Simulation summary

Calculations on NbBiBa2O6 (#123) with vdW-DF-C09 yield a DOS near EF (about ±0.2 eV) of 0.112 states/eV per atom. Calculations on Pt2CoRh (#12) (under uniaxial strain of +2% in the [001] direction) with DFT-PBEsol yield a theoretical bandgap of 0.00 eV. With DFT-PBEsol, we obtain for melilite-type CoBa2Si2O7 ((100)-layered antiferromagnetic order) a magnetization M of 0.00 μB/atom. Calculations on theta-Al2O3 (#12) (5 GPa) with DFT-PBEsol yield a largest O–ligand distance in the first coordination shell of 1.984 angstrom and a volume change of -2.491 %. With HSE03, we obtain for ordered Ga0.5Al0.5As (#115) (same cell size and shape as GaAlP2) a theoretical minimum direct energy gap of 1.748 eV. Calculations on ZnCdSSe (#25) (0.5 GPa) with PET-MAD-S 1.6 (machine-learned potential) yield an atomic volume of 23.7 Å3/atom. With LAK, we obtain for FeBi2ScO6 (#146) (remark: doubtful) an electron effective mass m* of 4.00 m_0. Calculations on L12 FePd3 (#221) with DFT-PBE yield a magnetization M of 1.08 μB/atom. Measurements on FePd3 (Pm-3m) find a saturation moment per atom of 1.06 μB (Cu3Au type, 300 K). With r2SCAN+D3(BJ), we obtain for WMoS2Se2 (P-6m2) (remark: doubtful) a mean high-frequency relative permittivity of 12.10. Calculations on CuScS2 (#156) (1.5 GPa) with DFT-PBE yield a lattice parameter a of 3.734 angstrom, a lattice parameter c of 5.990 angstrom, a mass per unit volume of 3.963 g/cm³, an average nearest-neighbor distance of 2.346 angstrom, a distance from copper to the closest atom in its first coordination shell of 2.265 angstrom and a largest Cu–ligand distance in the first coordination shell of 2.310 angstrom. In the lab, CuScS2 (P3m1) at ambient pressure shows a = 3.733, c = 6.098 Å (diffraction). With DFT-PBE, we obtain for Sn3CGe2 (#119) ((001) biaxial strain, ε = +1.5%) a strain along the (001) plane normal of -1.394 %. Calculations on ZnTlY3P4 (#215) (under uniaxial strain of -1.6% in the [111] direction) with DFT-PBE yield a lattice parameter a of 6.474 angstrom, a mass per unit volume of 4.044 g/cm³, an average nearest-neighbor distance of 2.634 angstrom, a distance from zinc to the closest atom in its first coordination shell of 2.495 angstrom, a largest Zn–ligand distance in the first coordination shell of 2.500 angstrom and an average transverse strain of 0.668 %. With GFN1-xTB (tight binding), we obtain for WS2 (#194) ((0001) biaxial strain, ε = +0.5%) an atomic volume of 17.2 Å3/atom. Experiment gives unstrained WS2 (P63/mmc) a volume of 17.68 Å³/atom (diffraction). With r2SCAN+rVV10, we obtain for ordered SnSe0.5Te0.5 (#123) ((100)-plane biaxial strain: +2.25%, cell clamped out of plane) a ΔE vs. the undeformed cell of 10.48 meV/atom and a mean in-plane stress σ∥ (positive = tensile) of 2.404 GPa. Calculations on Bi2Co3P2 (#12) with MACE-MPA-0 (machine-learned potential) yield a bulk elastic modulus of 59 GPa. With DFT-PBEsol, we obtain for Pt2In3 (P-3m1) a mass per unit volume of 12.35 g/cm³, an average nearest-neighbor distance of 2.723 angstrom, a lattice parameter a of 4.536 angstrom, a lattice parameter c of 5.544 angstrom and a ⟨dNN⟩ (Pt site, 11-fold coordination) of 2.891 angstrom. Experimentally, it has a = 4.53, c = 5.51 Å (D5_13). With DFT-PBEsol, we obtain for RhIr3Mn4Si4 (#6) (remark: doubtful: it includes the strain energy of another functional's geometry) a formation energy of -0.53 eV per atom. Calculations on a 2D sheet of WSSe with DFT-PBEsol yield a lowest q = 0 optical phonon frequency ν_opt (minus sign if imaginary) of 202.5 cm-1. Calculations on Li7TaO6 (R3) (+0.5% biaxial strain in the (0001) plane) with MACE-MPA-0 (machine-learned potential) yield an atomic volume of 9.6 Å3/atom. With DFT-PBE, we obtain for β-Li3PO4 (#31) (+2.4% uniaxial deformation along [001], cell otherwise fixed) an average nearest-neighbor distance of 1.714 angstrom, a distance from lithium to the closest atom in its first coordination shell of 1.955 angstrom and a largest Li–ligand distance in the first coordination shell of 2.052 angstrom. Calculations on SnGeO2 (P4mm) with DFT-PBE (remark: doubtful: it includes the strain energy of another functional's geometry) yield a formation energy of -1.09 eV per atom. Calculations on GaAg2Tb (#225) (under uniaxial strain of -2.4% in the [001] direction) with SCAN yield a magnetization M of 1.51 μB/atom. Calculations on ordered Hf0.5Ti1.5N (#31) ((001) biaxial strain, ε = -2.4%) with DFT (r2SCAN) yield an atomic volume of 12.8 Å3/atom. With GW (G₀W₀@PBEsol), we obtain for zinc blende BP (#216) a theoretical bandgap of 1.87 eV. In experiments on it, the band gap is 2.0 eV (zinc blende). With PET-OMat-S (machine-learned potential), we obtain for In2Sc2YN5 (#160) a Voigt–Reuss–Hill shear modulus of 94.86 GPa, a Young's modulus E in the Hill approximation of 239.9 GPa, a stiffness matrix element C11 of 332.1 GPa, a stiffness matrix element C12 of 106.4 GPa, a stiffness matrix element C13 of 83.93 GPa and a stiffness matrix element C33 of 318.1 GPa. Calculations on BaPbTi2O6 (P4/mmm) with DFT-PBEsol yield an atomic volume of 12.3 Å3/atom. Calculations on YLiF4 (#166) with PET-MAD-S 1.6 (machine-learned potential) (remark: without LO-TO splitting) yield an ω_max(Γ) of 476 cm-1. Experimentally, YLiF4 (I41/a) has a highest zone-centre phonon of 447 cm⁻¹ (Raman). Calculations on NiSi2 (#225) with DFT (r2SCAN) yield an atomic volume of 13.0 Å3/atom. Experiment gives it a volume of 13.17 Å³/atom (diffraction). Calculations on CoIrRu (#156) with SevenNet-l3i5 (machine-learned potential) yield a stiffness matrix element C44 of 87.74 GPa. Calculations on Ga2AlAs2Bi (I-4m2) with PBE+D3 (remark: without LO-TO splitting) yield an ω_max(Γ) of 344 cm-1. With DFT-PBEsol, we obtain for Mn2NdSi2 (#139) (under uniaxial strain of +2.25% in the [110] direction) an average transverse strain of -0.463 %. Calculations on Pt2Ge (P63/mmc) with DFT (r2SCAN) yield a DOS near EF (about ±0.2 eV) of 0.483 states/eV per atom.